Task: estimate the DFT-PBEsol result for Ni3RuY4 [I4/mmm] ((001) plane strained biaxially by +0.75%).
Answer: density of states within about 0.4 eV of the Fermi level 0.616 states/eV per atom, energy relative to the unstrained cell 0.965 meV/atom and mean in-plane stress, positive in tension 1.236 GPa

Q: What does MGGAC give for Cu6O8Sn [Fm-3m]?
A: The density of states within about 0.4 eV of the Fermi level is 0.437 states/eV per atom.

Task: estimate the SOGGA result for FeN2Zr4 [Cmcm] ((001)-layered antiferromagnetic order).
Answer: density of states within about 0.4 eV of the Fermi level 0.553 states/eV per atom

Q: What does r2SCAN+rVV10 give for Ir6LiAl5 [Cmmm] (+1.5% uniaxial strain along [001])?
A: The density of states within about 0.4 eV of the Fermi level is 0.185 states/eV per atom.

In experiments on unstrained Ga3Np (Pm-3m), the ordered moment is 1.5 μB (for Np, Mössbauer spectroscopy).
Task: estimate the HSEsol result for Ga3Np [P4/mmm] ([110] axis strained uniaxially by +2.25%) (remark: not the ground state).
Answer: density of states within about 0.4 eV of the Fermi level 0.343 states/eV per atom and largest spin moment on one atom 3.512 μB

Q: What does rVV10 give for Re2STe7Zr2 [P3m1]?
A: The density of states within about 0.4 eV of the Fermi level is 0.655 states/eV per atom.

Q: What does DFT-HSE06 give for NiPdZn10 [Imm2] ([010] axis strained uniaxially by +2.25%)?
A: The density of states within about 0.4 eV of the Fermi level is 0.241 states/eV per atom, the energy relative to the unstrained cell is 2.766 meV/atom and the uniaxial stress, positive in tension is 2.984 GPa.

Task: estimate the vdW-DF-C09 result for Mg2VPN4 [Fmm2].
Answer: density of states within about 0.4 eV of the Fermi level 0.342 states/eV per atom and largest spin moment on one atom 1.289 μB

Q: What does DFT-r2SCAN give for Ni3Ti-type Pt3Ti ((0001) plane strained biaxially by +2%) (remark: doubtful: the average over energy may be far from the value at the Fermi level itself, and can even change the other way)?
A: The density of states within about 0.4 eV of the Fermi level is 0.516 states/eV per atom.

Task: estimate the mBEEF result for NbMoO5 [P4/n] (on the lattice of VMoO5) (remark: doubtful).
Answer: density of states within about 0.4 eV of the Fermi level 0.344 states/eV per atom

Task: estimate the DFT (LDA) result for Ge3In2S3Te3 [R3m].
Answer: density of states within about 0.4 eV of the Fermi level 0.242 states/eV per atom

Task: estimate the DFT-r2SCAN result for AuCCrSc2 [Cmmm] (↑↑ spin arrangement).
Answer: density of states within about 0.4 eV of the Fermi level 0.463 states/eV per atom, spin polarisation near the Fermi level 4.88 % and largest spin moment on one atom 2.216 μB

Task: estimate the DFT-PBEsol result for Ag10AlCd [C2/m] ((010) plane strained biaxially by -0.75%).
Answer: density of states within about 0.4 eV of the Fermi level 0.275 states/eV per atom, energy relative to the unstrained cell 0.974 meV/atom and mean in-plane stress, positive in tension -1.253 GPa

Task: estimate the DFT-HSE06 result for CrOsRu4Ta6 [Immm] (under 6 GPa pressure).
Answer: density of states within about 0.4 eV of the Fermi level 0.611 states/eV per atom

Task: estimate the r2SCAN+rVV10 result for InO3Ru [Pnma].
Answer: density of states within about 0.4 eV of the Fermi level 0.334 states/eV per atom, spin polarisation near the Fermi level -77.37 % and largest spin moment on one atom 0.798 μB

Task: estimate the DFT-PBEsol result for Au2OSr4 [P21/m].
Answer: density of states within about 0.4 eV of the Fermi level 0.467 states/eV per atom

Task: estimate the DFT-PBEsol result for Mn2FeGa3 [P4/mmm] (on the lattice of Mn2FeAl3).
Answer: density of states within about 0.4 eV of the Fermi level 0.845 states/eV per atom and largest spin moment on one atom 2.123 μB

Task: estimate the r2SCAN-L result for CoRhScSi2 [C2].
Answer: density of states within about 0.4 eV of the Fermi level 0.514 states/eV per atom

Task: estimate the DFT-PBEsol result for GaIn2N3Sc9 [P-3m1].
Answer: density of states within about 0.4 eV of the Fermi level 0.447 states/eV per atom

Task: estimate the optB88-vdW result for AlCaGa [P63/mmc] (in the unit cell of CaGaSn).
Answer: density of states within about 0.4 eV of the Fermi level 0.500 states/eV per atom

Q: What does SOGGA give for Cr6Ge6Ta [P6/mmm]?
A: The density of states within about 0.4 eV of the Fermi level is 0.911 states/eV per atom.

Task: estimate the DFT-HSE06 result for Co2Ti5 [C2/c] (under 10 GPa pressure) (remark: doubtful: the cell's symmetry or starting geometry may have kept it from a lower structure).
Answer: density of states within about 0.4 eV of the Fermi level 0.472 states/eV per atom

Q: What does HSE06+D3(BJ) give for Mo2Re2S5Se2Te [Pm] ([100] axis strained uniaxially by +1.5%)?
A: The density of states within about 0.4 eV of the Fermi level is 0.308 states/eV per atom, the energy relative to the unstrained cell is 1.854 meV/atom and the uniaxial stress, positive in tension is 2.204 GPa.

Q: What does DFT (LDA) give for Co8MoTa2W [P-4m2]?
A: The density of states within about 0.4 eV of the Fermi level is 1.605 states/eV per atom.